Calculated properties

* Cr3C14Te6 [P-3]: DFT-r2SCAN volume 17.7 Å³/atom
* tetragonal BaCa3Os6Si6 [P4mm, no. 99]: DFT-r2SCAN shear modulus 40 GPa, Young's modulus 91 GPa
* tetragonal ZnSeO4 [I-4, no. 82]: DFT-HSE06 energy of formation -0.97 eV/atom; vs experiment: ZnSeO4 (phase not stated): formation enthalpy = -1.1482 eV/atom (298.15 K, solution calorimetry)
* hexagonal Li3Ba4CuP4 [P63/mmc, no. 194]: r²SCAN+rVV10 net moment 0.00 μB/atom
* L12 Pt3Al: DFT-r2SCAN net moment 0.00 μB/atom
* Ca4ZnO5 [I4/m]: DFT-r2SCAN shear modulus 73 GPa, Young's modulus 183 GPa
* tetragonal RbPtGa6 [P4/mmm, no. 123]: DFT-r2SCAN energy of formation -0.33 eV/atom
* rhombohedral AgTeO3 [R-3, no. 148]: DFT-r2SCAN energy of formation -0.68 eV/atom
* orthorhombic Hf2AgN [Cmcm, no. 63]: DFT-r2SCAN bulk modulus 160 GPa
* Sr3In4Se5 [P-3m1]: r²SCAN+rVV10 net moment 0.00 μB/atom
* orthorhombic Cu2SeS [Pna21, no. 33], (100) face: DFT-r2SCAN work function 5.86 eV
* YSc4SbAs4 [I4/m]: DFT-PBEsol volume 21.6 Å³/atom
* RuPt4Ga2 [Ibam]: DFT-r2SCAN net moment 0.10 μB/atom
* Li2MgZnAs2 [I-42d]: DFT-r2SCAN energy of formation -0.75 eV/atom
* triclinic IrS2 [P-1, no. 2]: DFT-r2SCAN volume 18.2 Å³/atom; vs experiment: IrS2 (Pnma): volume = 16.54 Å³/atom (diffraction)
* tetragonal Cu2ThO4 [I41/a, no. 88], ion: O, by: vacancy, directions: 3: r²SCAN+U (on a learned potential's structures, which DFT didn't relax again where its forces were small, with any size correction from that potential's own relaxations) migration barrier for O by vacancies in all three directions 0.58 eV